Simulation summary

WC gives the (010) surface of Nb2AsP (Imm2, no. 44) (3.4-Å-thick slab) an electron affinity of 4.80 eV.
PBEsol gives Ti2Nb2C3N (I4/mmm) an average volume per atom of 10.3 Å³ per atom.
LDA gives the (110) surface of chalcopyrite ZnGeP2 (3.9-Å-thick slab) an IP of 5.91 eV.
r²SCAN gives a hafnium dopant on a niobium site in NbTaC2 (P4/mmm, no. 123) (1/8 substitution) a DOS near EF (about ±0.4 eV) of 0.327 states/eV per atom.
PBE+D3(BJ) gives a sheet of BiSb3Te6 (Cm) (2 layers) an electron affinity of 4.30 eV.
In the lab, AlLiO2 (P41212) shows a volume of 10.43 Å³/atom (345 K, diffraction). SevenNet-0 (machine-learned potential) predicts that AlLiO2 (P41212, no. 92) has an average volume per atom of 10.8 Å³ per atom.
SevenNet-l3i5 (machine-learned potential) gives ZnMgSe2 (P63mc, no. 186) a formation energy of -0.97 eV atom⁻¹.
PBE predicts that the (0001) surface of MoRu3 (P63/mmc) (4.3 Å film) has a DOS near EF (about ±0.2 eV) of 1.141 states/eV per atom.
PBE gives a neutral titanium vacancy in W2Ti (Cmmm, no. 65) (36-atom supercell) a DOS near EF (about ±0.4 eV) of 0.950 states/eV per atom.
SevenNet-0 (machine-learned potential) gives the (11-20) surface of Ga2PSb (P3m1, no. 156) (4.1-Å-thick slab) a surface energy per unit area of 0.32 J/m^2.
PBE+D3(BJ) predicts that a freestanding sheet of Hf2SSe3 (C2/m, no. 12) (3 layers thick) has a cleavage energy of 0.45 J/m^2.
vdW-DF-cx gives an iodine dopant on a tellurium site (site 2 of 3) in W4Se5Te3 (P3m1, no. 156) (1/9 substitution) (remark: doubtful) a total spin magnetic moment of the cell of 0.012 μB and a maximum site-projected spin moment of 0.002 μB.
SevenNet-0 (machine-learned potential) gives TaPO (P21/c, no. 14) a lowest q = 0 optical phonon frequency ν_opt (minus sign if imaginary) of -73.71 1/cm.
PBE predicts that Zn4MgO5 (I-4m2, no. 119) has a lattice constant a of 3.278 Å and a cell parameter along the c axis of 22.98 Å.
LDA predicts that a freestanding sheet of Pd3P2S8 (P-3m1, no. 164) (layer number N = 1) has an electron effective mass of 1.71 m_0.
PBE predicts that Zn4CdMgO6 (Cm, no. 8) has a lowest q = 0 optical phonon frequency ν_opt (minus sign if imaginary) of 86.39 1/cm.